DFT results

## Pb2SSe (space group R-3m), P substituting for S, 14.3% P
vdW-DF-C09 results
calculated largest energy gap near the Fermi level: 0.286 eV
calculated HOMO-LUMO gap: 0.000 eV
observed: undoped PbS0.5Se0.5 (alloy, Fm-3m): band gap = 0.33 eV (300 K)